Calculated properties

formula & space group & system & functional & result & experiment \\
\hline
Ba$_{4}$Tl$_{3}$InSb$_{4}$ & Cm & - & DFT (r2SCAN) & unit-cell parameter a 24.11 Å; cell parameter along the b axis 4.879 Å; unit-cell parameter c 8.445 Å; density 6.298 g/cc; avg. NN distance r$_{NN}$ 3.214 Å; conventional unit-cell parameter β 110.5 deg & - \\
Sn$_{5}$Ge$_{2}$Si$_{3}$ & Imm2 & biaxial ε$_{∥}$ = -1.6%, (100) plane & DFT (r2SCAN) & unit-cell parameter a 4.307 Å; cell parameter along the b axis 4.208 Å; unit-cell parameter c 29.98 Å; density 5.032 g/cc; avg. NN distance r$_{NN}$ 2.565 Å; distance from silicon to the closest atom in its first coordination shell 2.437 Å & - \\
NaSrZnBi & Imm2 & - & DFT (r2SCAN) & unit-cell parameter a 5.518 Å; cell parameter along the b axis 5.519 Å; unit-cell parameter c 7.804 Å; density 5.379 g/cc; avg. NN distance r$_{NN}$ 3.378 Å; mean interatomic distance between bismuth and its 8 nearest neighbouring atoms 3.379 Å & - \\
SnPtS4 & P-3m1 & at 2 GPa & r2SCAN+D3(BJ) & unit-cell parameter a 3.586 Å; unit-cell parameter c 10.62 Å; density 6.207 g/cc; avg. NN distance r$_{NN}$ 2.467 Å; distance from tin to the closest atom in its first coordination shell 2.544 Å; longest Sn–neighbour distance in the first coordination sphere 2.544 Å & - \\
BaSb$_{2}$Al$_{2}$O$_{7}$ & R32 & - & DFT (r2SCAN) & unit-cell parameter a 5.460 Å; unit-cell parameter c 24.02 Å; density 4.392 g/cc; avg. NN distance r$_{NN}$ 1.871 Å; distance from aluminum to the closest atom in its first coordination shell 1.716 Å; longest Al–neighbour distance in the first coordination sphere 1.767 Å & - \\
Mg5ZnO6 & P2/m & - & DFT (r2SCAN) & unit-cell parameter a 5.153 Å; cell parameter along the b axis 2.978 Å; unit-cell parameter c 7.289 Å; density 4.199 g/cc; avg. NN distance r$_{NN}$ 2.095 Å; conventional unit-cell parameter β 90.02 deg & - \\
AlGa$_{3}$O$_{4}$ & C2 & - & DFT (r2SCAN) & unit-cell parameter a 5.098 Å; cell parameter along the b axis 8.246 Å; unit-cell parameter c 5.101 Å; density 4.714 g/cc; avg. NN distance r$_{NN}$ 1.909 Å; conventional unit-cell parameter β 99.59 deg & - \\
ScTiSnN & P-6m2 & - & DFT (r2SCAN) & unit-cell parameter a 3.205 Å; unit-cell parameter c 13.98 Å; density 6.026 g/cc; avg. NN distance r$_{NN}$ 2.372 Å & - \\
AlBN2 & R3m & - & DFT (r2SCAN) & unit-cell parameter a 2.848 Å; unit-cell parameter c 27.90 Å; density 3.347 g/cc; avg. NN distance r$_{NN}$ 1.653 Å; distance from nitrogen to the closest atom in its first coordination shell 1.520 Å; longest N–neighbour distance in the first coordination sphere 1.875 Å & - \\
rutile germanium oxide & - & - & DFT (r2SCAN) & unit-cell parameter a 4.411 Å; unit-cell parameter c 2.870 Å; density 6.223 g/cc; avg. NN distance r$_{NN}$ 1.877 Å; distance from germanium to the closest atom in its first coordination shell 1.877 Å; longest Ge–neighbour distance in the first coordination sphere 1.909 Å & a = 4.4, c = 2.87 Å (C4 (rutile) type), density = 6.28 g/cm³ (rutile, 298 K) \\
ThCr2Si2-type GdIr$_{2}$Si$_{2}$ & - & - & DFT-PBEsol & unit-cell parameter a 4.044 Å; unit-cell parameter c 9.960 Å; density 12.19 g/cc; avg. NN distance r$_{NN}$ 2.534 Å; distance from silicon to the closest atom in its first coordination shell 2.391 Å; longest Si–neighbour distance in the first coordination sphere 2.428 Å & a = 4.06, c = 9.93 Å (X-ray diffraction) \\
GaAl$_{2}$P$_{3}$ & P3m1 & biaxial ε$_{∥}$ = -3.6%, (0001) plane & DFT (r2SCAN) & unit-cell parameter a 3.726 Å; unit-cell parameter c 9.638 Å; density 3.104 g/cc; avg. NN distance r$_{NN}$ 2.315 Å; distance from aluminum to the closest atom in its first coordination shell 2.314 Å; longest Al–neighbour distance in the first coordination sphere 2.363 Å & - \\
AgAl$_{5}$ & Pmmm & - & DFT (r2SCAN) & unit-cell parameter a 2.839 Å; cell parameter along the b axis 3.990 Å; unit-cell parameter c 8.565 Å; density 4.155 g/cc; avg. NN distance r$_{NN}$ 2.827 Å & - \\
Zn$_{2}$HgSe$_{2}$Te & Cm & - & DFT (r2SCAN) & unit-cell parameter a 7.273 Å; cell parameter along the b axis 4.199 Å; unit-cell parameter c 10.50 Å; density 6.389 g/cc; avg. NN distance r$_{NN}$ 2.540 Å; conventional unit-cell parameter β 90.00 deg & - \\
monoclinic hafnium dioxide & - & P = 6 GPa & DFT (r2SCAN) & unit-cell parameter a 5.025 Å; cell parameter along the b axis 5.157 Å; unit-cell parameter c 5.168 Å; density 10.57 g/cc; avg. NN distance r$_{NN}$ 2.052 Å; distance from hafnium to the closest atom in its first coordination shell 2.022 Å & HfO2 (P21/c): a = 5.117, b = 5.175, c = 5.291 Å (on the paper's own axes); HfO2 (monoclinic, P21/c) at ambient pressure: density = 10.3 g/cm³ (powder) \\
distrontium copper trioxide (Sr$_{2}$CuO$_{3}$) & Immm & biaxial ε$_{∥}$ = -1.2%, (001) plane & DFT (r2SCAN) & unit-cell parameter a 3.468 Å; cell parameter along the b axis 3.882 Å; unit-cell parameter c 12.69 Å; density 5.577 g/cc; avg. NN distance r$_{NN}$ 2.140 Å; distance from oxygen to the closest atom in its first coordination shell 1.941 Å & Sr2CuO3 (orthorhombic chain cuprate, Immm): a = 12.72, b = 3.904, c = 3.496 Å (powder X-ray diffraction, on the paper's own axes) \\